DFT results

lithium gallium selenide (LiGaSe₂) [No. 72] by rev-vdW-DF2 => V/N 22.2 Å^3/atom [expt.: LiGaSe2 (Pna21): volume 22.98 Å³/atom (diffraction)]
LaFe₂Ga [No. 194] by HSE => V/N 20.7 Å^3/atom
Ag2GeS3 [Cmc21] by r²SCAN => V/N 22.3 Å^3/atom [expt.: volume 22.06 Å³/atom (diffraction)]
Ti₄AlSnC₂ [No. 187] by r²SCAN => V/N 14.4 Å^3/atom
Ga₄AlInN₆ [No. 146], (112̄0) in-plane biaxial strain of +1% by GGA-PBEsol => V/N 12.0 Å^3/atom
Mn₃FeNi₄ [No. 139] by SevenNet-0 (machine-learned potential) (remark: doubtful: it relaxed to a cell whose proportions differ from the given one's by over 8%) => V/N 12.2 Å^3/atom
Cr₃Ru₇ [No. 12] by SevenNet-0 (machine-learned potential) => V/N 13.4 Å^3/atom
Fe₃Co₂PtNi₆ [No. 6] by EAM (force field) => V/N 11.2 Å^3/atom
Sc₄C₃ [No. 220], (110) in-plane biaxial strain of -1.6% by GGA-PBEsol => V/N 12.7 Å^3/atom
Au₂Ga₂C₃ [No. 160] by PET-MAD-S 1.6 (machine-learned potential) => V/N 14.2 Å^3/atom
GeCl3F3Si [C2/m], at 3 GPa by rVV10 => V/N 19.6 Å^3/atom
In₃Al₄P₄As₃ [No. 160] by MACE-MPA-0 (machine-learned potential) => V/N 24.1 Å^3/atom
alpha-Ta5Si3 [I4/mcm] by GGA-PBEsol => V/N 15.6 Å^3/atom [expt.: volume 15.44 Å³/atom (diffraction)]
RuPt2AgCu4 [R-3m] by MACE-MPA-0 (machine-learned potential) => V/N 13.9 Å^3/atom
Bi2CN2O2 [P-3m1] by GGA-PBEsol => V/N 15.5 Å^3/atom
Mo₂RhNi₈ [No. 12] by r²SCAN => V/N 11.6 Å^3/atom
YGaSiGe [No. 123] by r2SCAN+SOC => V/N 19.0 Å^3/atom
InGa₄P₃Sb₂ [No. 44], -0.8% strain applied along the [001] axis by HSE => V/N 24.5 Å^3/atom
Ag4SO5 [I4/m] by SG4 => V/N 11.6 Å^3/atom
ScRuSn₅ [No. 123] by PET-OMat-S (machine-learned potential) => V/N 23.4 Å^3/atom
Zr3AlN [Cmcm], -0.8% biaxial strain in the (010) plane by SevenNet-0 (machine-learned potential) => V/N 17.6 Å^3/atom
Ag₃CuBr₈ [No. 166] by GGA-PBEsol => V/N 24.3 Å^3/atom
InNbP₂O₈ [No. 12], pressure: 9 GPa by GGA-PBEsol => V/N 12.1 Å^3/atom
Cd2LaRh [Cmcm], +2% uniaxial strain along [010] by PET-OMAD-S (machine-learned potential) (remark: doubtful: it relaxed to a cell whose proportions differ from the given one's by over 8%) => V/N 21.9 Å^3/atom
Pd₅AuSb [No. 123] by MS-PBEl => V/N 16.8 Å^3/atom
Hf₂NbMo₃ [No. 166], (0001) in-plane biaxial strain of +1% by PET-MAD-S 1.6 (machine-learned potential) => V/N 18.6 Å^3/atom
Ca₂Ga₆SiGe [No. 38] by LDA => V/N 19.3 Å^3/atom
KBaHgSb [No. 129] by r²SCAN => V/N 36.7 Å^3/atom
In₄TeSe₂S [No. 156] by rev-vdW-DF2 => V/N 30.7 Å^3/atom
Li₅PSe [No. 123] by HSE => V/N 15.0 Å^3/atom
rubidium germanium chloride (RbGeCl₃) [No. 38] by GGA-PBEsol => V/N 27.7 Å^3/atom [expt.: RbGeCl3 (P21/m): volume 30.86 Å³/atom (diffraction)]
Ru₄Rh₂NiAl₇ [No. 12], pressure: 9 GPa by MACE-MPA-0 (machine-learned potential) => V/N 12.8 Å^3/atom